Simulation summary

Compound, Symmetry, System, Functional, Remark, Result, experiment
ZnLaScO4, I4mm, -, CHGNet 0.3.0 (machine-learned potential), -, lowest optical phonon at the zone centre (negative if imaginary) -227.4 cm⁻¹, -
NbRuCuAl, Pmmm, -, r²SCAN, -, density of states within about 0.2 eV of the Fermi level 0.443 states/eV per atom; mean Fermi velocity 5.570 10⁵ m/s, -
L10 NiZn, No. 123, "ε = +1% along [110], all other strain components zero", r²SCAN, -, density of states within about 0.2 eV of the Fermi level 0.291 states/eV per atom, -
PtNi3Si4, No. 36, +1.6% strain applied along the [010] axis, PET-OMAD-S (machine-learned potential), -, "energy relative to the unstrained cell 1.379 meV/atom; uniaxial stress, positive in tension 2.224 GPa", -
t-ZrO2, -, "ε = +2.4% along [001], all other strain components zero", GLLB-SC, -, computed band gap 7.30 eV, "unstrained ZrO2 (tetragonal, P42/nmc): band gap = 5.8 eV"
LaAl4, No. 139, -, GGA-PBEsol, -, volume 20.8 Å³ per atom, -
B12PbSn, No. 123, P = 12 GPa, GGA-PBE, doubtful, electron effective mass 0.26 electron masses, -
WTiV2Se8, C2/m, -, GGA-PBE, -, density 6.557 g/cm³; mean distance to the nearest neighbour 2.512 Å; lattice constant a 12.73 Å; lattice constant b 6.897 Å; lattice constant c 5.569 Å; β of the conventional cell 90.43 °, -
Mo4SSe7, Pm, -1.5% biaxial strain in the (001) plane, r2SCAN+D3(BJ), -, volume 19.7 Å³ per atom, -
fluorite-type CoSi2, No. 225, -, SCAN, -, density of states within about 0.2 eV of the Fermi level 0.323 states/eV per atom; mean Fermi velocity 7.953 10⁵ m/s, -
HfTiSi2, No. 65, -, LAK, -, formation energy -0.35 eV per atom, -
Sr2HfZrO6, No. 38, -, SevenNet-l3i5 (machine-learned potential), without LO-TO splitting, highest zone-center phonon 747 cm⁻¹, -
KFe2Se2, I4/mmm, at 1.5 GPa, RPBE, doubtful, volume 19.8 Å³ per atom, -
pyrochlore Y2Mn2O7, -, -, PBE+U, -, magnetic moment 0.55 μB per atom, "saturation moment per atom = 0.4818 μB (powder, 5 K, magnetization versus field)"
SiO2, C2, -1% biaxial strain in the (001) plane, GGA-PBE, -, longest distance from O to its first shell of neighbours 1.649 Å; strain normal to the (001) plane 0.765 %, -
Cu2Se, No. 224, P = 3 GPa, GGA-PBEsol, -, volume 21.8 Å³ per atom, Cu2Se (F-43m) at ambient pressure: volume = 16.60 Å³/atom (diffraction)
CsTl2FeF6, No. 225, -, r²SCAN, -, magnetic moment 0.50 μB per atom, -
TiMo2Si6, No. 21, -, GGA-PBEsol, -, computed band gap 0.00 eV, -
NiSnAs2, No. 160, -1% strain applied along the [11-20] axis, GGA-PBE, -, lattice constant a 3.993 Å; lattice constant c 20.53 Å; density 5.794 g/cm³; mean distance to the nearest neighbour 2.409 Å; shortest distance from Ni to its first shell of neighbours 2.317 Å; longest distance from Ni to its first shell of neighbours 2.352 Å, -
L12 Pt3Pb, Pm-3m, -, GGA-PBEsol, -, density 19.55 g/cm³; mean distance to the nearest neighbour 2.876 Å; lattice constant a 4.068 Å; mean distance from the Pb site to its 12 nearest neighbours 2.876 Å, a = 4.058 Å (diffraction)
cubic CaZrO3, Pm-3m, started as Cmmm, vdW-DF-cx, -, computed smallest direct gap 3.571 eV, -
Bi5SbSeTe8, -, "2D sheet, +1.5% uniaxial strain along the shortest lattice vector, other dimensions fixed", GGA-PBEsol, -, "energy relative to the unstrained cell 1.284 meV/atom; uniaxial stress, positive in tension 0.852 N/m", -
cubic Na2S, -, -, PBEsol+D3(BJ), -, formation energy -1.18 eV per atom, "formation enthalpy = -365 kJ/mol (298 K, thermochemical tables)"
InAlPSb, No. 156, "-2.4% (10-10) biaxial strain, out-of-plane dimension fixed", GGA-PBE, -, computed band gap 0.00 eV, -
W5Ge3Si7, No. 42, (001)-plane biaxial strain: +2.25%, SCAN, -, density of states within about 0.4 eV of the Fermi level 0.135 states/eV per atom, -
Ge2SbGaTe5, P3m1, -, revPBE, -, density of states within about 0.2 eV of the Fermi level 0.278 states/eV per atom, -
CdAg6Cl8, No. 225, -, GGA-PBEsol, -, density 5.375 g/cm³; mean distance to the nearest neighbour 2.677 Å; lattice constant a 10.88 Å; mean distance from the Cd site to its 6 nearest neighbours 2.626 Å, -
NiNbSi2, No. 47, -, revPBE, -, density of states within about 0.2 eV of the Fermi level 0.502 states/eV per atom; mean Fermi velocity 4.215 10⁵ m/s, -
Ca2ZrTiO6, No. 123, cell parameters taken from Pb2ZrTiO6, GGA-PBEsol, -, mean distance to the nearest neighbour 2.150 Å; mean distance from the Ca site to its 12 nearest neighbours 2.852 Å, -
HfZr2TiSi4, No. 6, (100)-plane biaxial strain: +1.6%, GGA-PBEsol, -, volume 16.9 Å³ per atom, -
Sn3Si2, No. 160, -, MACE-MPA-0 (machine-learned potential), -, elastic constant C44 15.87 GPa, -
InGa5PAs5, No. 8, (010)-plane biaxial strain: +3%, PBE+D3(BJ), -, volume 24.8 Å³ per atom, -